{"formula": "Y₃PdNiCuSi₃", "sg": "#174", "case": "+1.2% biaxial strain in the (0001) plane", "xc": "r²SCAN+rVV10", "theoretical E_gap [eV]": 0.0}
{"formula": "CoAu₃In₃Sn", "sg": "#25", "case": "spins alternating (100) planes", "xc": "r²SCAN", "theoretical E_gap [eV]": 0.0}
{"formula": "WMo₂Ni", "sg": "#123", "xc": "LDA", "theoretical E_gap [eV]": 0.0}
{"formula": "ordered W₀.₅Mo₀.₅Se₀.₇₅Te₁.₂₅", "sg": "#156", "case": "-1.5% biaxial strain in the (0001) plane", "xc": "rSCAN", "theoretical E_gap [eV]": 0.8}
{"formula": "Sr₂ZrPbO₆", "sg": "#12", "xc": "TPSSh", "theoretical E_gap [eV]": 3.4}
{"formula": "CaTl₂MoWO₈", "sg": "#160", "xc": "HSE06", "theoretical E_gap [eV]": 4.6}
{"formula": "Ni3Sn", "sg": "Fm-3m", "xc": "r²SCAN-L", "theoretical E_gap [eV]": 0.0, "expt.": "Ni3Sn (P63/mmc): band gap = 0 eV (metallic, no gap)"}
{"formula": "Ru₄Cu", "sg": "#87", "xc": "LDA (VWN)", "theoretical E_gap [eV]": 0.0}
{"formula": "Rh₆Pt", "sg": "#12", "case": "+1.6% uniaxial strain along [010]", "xc": "HSE06", "theoretical E_gap [eV]": 0.0}
{"formula": "Na₂BeSnP₂", "sg": "#156", "case": "on the lattice of Na2BeGeP2", "xc": "LDA", "theoretical E_gap [eV]": 0.3}
{"formula": "Hf₂NiCu₃AlGa", "sg": "#156", "case": "+2.25% biaxial strain in the (0001) plane, other dimensions held", "xc": "vdW-DF-C09", "theoretical E_gap [eV]": 0.0}
{"formula": "Pb₂CdS₃", "sg": "#71", "xc": "LDA", "theoretical E_gap [eV]": 0.2}
{"formula": "C₂₀H₁₆Br₂", "sg": "#2", "case": "at 6 GPa", "xc": "DD-r²SCANH", "theoretical E_gap [eV]": 4.5}
{"formula": "C₆F₈O₄", "sg": "#2", "case": "-3% uniaxial strain along [100]", "xc": "r²SCAN+D3(BJ)", "theoretical E_gap [eV]": 3.2}
{"formula": "wurtzite MgSe", "sg": "P63mc", "case": "-2.25% uniaxial strain along [1-100], other dimensions held", "xc": "GW (G0W0@PBE)", "theoretical E_gap [eV]": 4.3, "expt.": "unstrained MgSe (zinc blende, F-43m): band gap = 4.05 eV (300 K)"}
{"formula": "IrCu", "sg": "I41/amd", "xc": "r²SCAN", "theoretical E_gap [eV]": 0.0}
{"formula": "CoNiAl₂", "sg": "#11", "xc": "HSE06", "theoretical E_gap [eV]": 0.0}
{"formula": "PrAgAl₃", "sg": "#107", "xc": "HSEsol", "theoretical E_gap [eV]": 0.0}
{"formula": "La3TiSb5", "sg": "P63/mcm", "xc": "HSE06", "theoretical E_gap [eV]": 0.0}
{"formula": "MgHfPb2O6", "sg": "F-43m", "xc": "GAM", "theoretical E_gap [eV]": 1.2}
{"formula": "Ag₂PbSiO₄", "sg": "#82", "xc": "HSE06", "theoretical E_gap [eV]": 2.6}
{"formula": "SrHOCl", "sg": "#186", "case": "+2.25% biaxial strain in the (11-20) plane", "xc": "PBEsol", "theoretical E_gap [eV]": 4.9}
{"formula": "Ti₆CoPt", "sg": "#139", "case": "+2% biaxial strain in the (001) plane", "xc": "r²SCAN", "theoretical E_gap [eV]": 0.0}
{"formula": "Zr₄NiGaN₂", "sg": "#187", "case": "on the lattice of Ti4NiGaN2", "xc": "r²SCAN", "theoretical E_gap [eV]": 0.0}